## wurtzite GaSb [P63mc], (11-20) surface, 10.8 Å film
DFT-PBEsol results
calculated VBM–CBM gap: 0.82 eV
experimental value: GaSb (P63mc): band gap = 0.84 eV (nanostructure, monochromated valence EELS onset)

## Al3Hf2 [Fdd2], (100) face, 9.5 Å film
PET-OMAD-S (machine-learned potential) results
surface energy σ: 1.85 J m-2